alpha-gallia by GFN1-xTB (tight binding) → volume per atom 10.4 Å3/atom; vs experiment: Ga2O3 (C2/m): volume = 10.44 Å³/atom (273 K, diffraction)
cubic perovskite sodium metaantimonate by DFT-LDA → lowest optical phonon frequency at Γ (imaginary shown as negative) 58.99 cm-1
ordered Na₀.₅Li₀.₅S (space group P6₃/mmc), +1.5% equibiaxial strain in (0001) by RPBE → volume per atom 21.5 Å3/atom
Y₂CoP₃ (space group P6/mmm) by GGA-PBE → volume per atom 17.7 Å3/atom
Mg₂SnGeO₆ (space group R3), under 4 GPa by SevenNet-0 (machine-learned potential) → volume per atom 10.6 Å3/atom
ordered Ge₀.₅Si₀.₅C (space group P6̄m2) by GFN1-xTB (tight binding) (remark: doubtful: it relaxed to a cell whose proportions differ from the given one's by over 8%) → calculated minimum direct band gap 1.813 eV
Cu₂CdSnO₄ (space group P3̄m1), uniaxial [11̄00] strain of -1% by GGA-PBEsol (remark: doubtful) → average DOS within approximately ±0.2 eV of the Fermi level 0.421 states/eV per atom, elastic strain energy 0.467 meV per atom
rammelsbergite (NiAs2) (space group Pnnm) by GGA-PBEsol → cell length a 4.728 Å, b lattice parameter 5.753 Å, unit cell dimension c 3.527 Å, ρ 7.219 g cm⁻³, average distance from each atom to its closest neighbor 2.329 Å, minimum distance from Ni to its nearest neighbors 2.329 Å; vs experiment: a = 4.758, b = 5.795, c = 3.544 Å (diffraction, on the paper's own axes), density = 7.1 g/cm³ (rammelsbergite)
Cd₃S₂Se (space group Cm) by MACE-MPA-0 (machine-learned potential) → volume per atom 27.6 Å3/atom
ordered W₀.₅Mo₀.₅Se₂, free-standing 2D crystal, uniaxial Δa/a0 = +2.4%, with a the shortest lattice vector by PW91 → electron affinity χ 3.83 eV
MgCd₂ZnO₄ (space group Pm) by HSE06@PBE → calculated minimum direct band gap 1.998 eV
titanium monoaluminide (space group P3m1) by PET-OMAD-S (machine-learned potential) → formation energy -0.11 eV per atom; vs experiment: TiAl (P4/mmm): formation enthalpy = -72.4 kJ/mol (from fcc Al and alpha-Ti)
HgCd₂Zn₂S₅ (space group R3m), +1% equibiaxial strain in (0001) by GGA-PBE → reciprocal of the direction-averaged inverse hole effective mass 0.299 m_e, elastic strain energy 1.199 meV per atom, avg. in-plane stress (+ = tension) 0.965 GPa
Ta₂NbP₃ (space group P3m1) by GGA-PBEsol → volume per atom 18.7 Å3/atom
tetragonal rutile vanadium(IV) oxide, -1% equibiaxial strain in (001) by MACE-MPA-0 (machine-learned potential) (remark: doubtful: it relaxed to a cell whose proportions differ from the given one's by over 8%) → volume per atom 10.2 Å3/atom; vs experiment: unstrained VO2 (P42/mnm): volume = 9.77 Å³/atom (diffraction)
sinoite (disilicon dinitride oxide) by GGA-PBE → ρ 2.733 g cm⁻³, average distance from each atom to its closest neighbor 1.677 Å, cell length a 8.966 Å, b lattice parameter 5.548 Å, unit cell dimension c 4.896 Å, average nearest-neighbor distance at the 4-coordinate Si site 1.713 Å; vs experiment: density = 2.8 g/cm³ (theoretical (fully dense) density), a = 8.871, b = 5.491, c = 4.85 Å (diffraction, on the paper's own axes)